Q: What does PW91 give for rock-salt SrO in Fm-3m?
A: The calculated direct gap E_g,dir is 3.394 eV.
When it is measured, the smallest direct gap is 5.79 eV (NaCl type, single crystal, 2 K, direct gap at X point).

Task: estimate the HSE06+D3(BJ) result for 2H-SiC (under 2 GPa pressure).
Answer: calculated direct gap E_g,dir 5.104 eV
When SiC (3C, F-43m) at ambient pressure is measured, the smallest direct gap is 6.0 eV (298 K).

Q: What does B3LYP give for GaP (under 4 GPa pressure)?
A: The calculated direct gap E_g,dir is 3.460 eV.
Experimentally, GaP (F-43m) at ambient pressure has a smallest direct gap of 2.78 eV (298 K, at zone centre).

Task: estimate the B3PW91 result for BN in F-43m (under 4 GPa pressure).
Answer: calculated direct gap E_g,dir 10.90 eV
When BN (hexagonal (h-BN), P63/mmc) is measured, the smallest direct gap is 6.4 eV (film, 300 K, photocurrent spectroscopy).

Task: estimate the PBEsol result for CdTe (uniaxial strain ε = -3% along [001]).
Answer: calculated direct gap E_g,dir 0.547 eV
In experiments on unstrained CdTe (β, F-43m), the band gap is 1.44 eV (300 K).

Task: estimate the HSE06@PBE result for spinel MgRh2O4 in Fd-3m.
Answer: calculated direct gap E_g,dir 2.985 eV

Task: estimate the TASK result for Cd2CaP2 in P-3m1.
Answer: calculated direct gap E_g,dir 1.976 eV
As measured, it has a band gap of 1.58 eV (powder, photoluminescence).

Q: What does HSE06@PBE give for Zn2STe in P3m1?
A: The calculated direct gap E_g,dir is 1.073 eV.

Q: What does PW91 give for cubic ZnS?
A: The calculated direct gap E_g,dir is 2.112 eV.
As measured, it has a band gap of 3.8 eV (zincblende, direct).

Task: estimate the HSE06@PBE result for CaLi2GeO4 in I-42m.
Answer: calculated direct gap E_g,dir 6.192 eV

Task: estimate the GW (G0W0 from PBE) result for Al2InP2As in I-4m2.
Answer: calculated direct gap E_g,dir 2.468 eV

Task: estimate the HSE06 result for half-Heusler PtHfGe in F-43m.
Answer: calculated direct gap E_g,dir 2.125 eV

Q: What does LDA give for ringwoodite (Mg2SiO4) (+1.6% biaxial strain parallel to (001))?
A: The calculated direct gap E_g,dir is 4.742 eV.
As measured, unstrained Mg2SiO4 (forsterite, Pnma) has a band gap of 7.8 eV.

Q: What does PBEsol give for NaAsCO in R3m?
A: The calculated direct gap E_g,dir is 2.981 eV.

Q: What does HSE06@PBE give for YKS2 in R-3m (+1.5% biaxial strain parallel to (0001), zero out-of-plane strain)?
A: The calculated direct gap E_g,dir is 4.186 eV.

Q: What does PBE give for rock-salt CaS?
A: The calculated direct gap E_g,dir is 3.117 eV.
Experimentally, it has a smallest direct gap of 5.34 eV (NaCl structure, 2 K, at X).

Task: estimate the HSE06 result for antifluorite Be2C (uniaxial strain ε = +1.6% along [111]).
Answer: calculated direct gap E_g,dir 4.820 eV

Q: What does HSE06@PBE give for wurtzite AlN in P63mc (+3% uniaxial strain along [1-100], other dimensions held)?
A: The calculated direct gap E_g,dir is 5.163 eV.
In the lab, unstrained AlN (adamantine, P63mc) shows a band gap of 6.2 eV (300 K).

Task: estimate the GW (G0W0 from PBE) result for zinc-blende BP in F-43m (+2.4% biaxial strain in the (001) plane).
Answer: calculated direct gap E_g,dir 3.933 eV
When BP (F-43m) is measured, the smallest direct gap is 4.25 eV (film, photo- and electroreflectance).

Task: estimate the LDA (VWN) result for ScGaAlN3 in P3m1.
Answer: calculated direct gap E_g,dir 1.920 eV

Q: What does GW (G0W0 from LDA) give for NaCl-type NaBr (+1% biaxial strain parallel to (111))?
A: The calculated direct gap E_g,dir is 6.523 eV.
In experiments on unstrained NaBr (NaCl structure, Fm-3m), the band gap is 7.5 eV (approximate value).

Task: estimate the GW (G0W0 from PBE) result for galena (PbS) in Fm-3m.
Answer: calculated direct gap E_g,dir 0.620 eV
Experiment gives it a smallest direct gap of 0.41 eV (rocksalt, 300 K, direct).

Task: estimate the B3LYP result for B2NP in P-4m2.
Answer: calculated direct gap E_g,dir 2.252 eV

Task: estimate the PBEsol result for antifluorite PtK2Cl6 in Fm-3m.
Answer: calculated direct gap E_g,dir 1.698 eV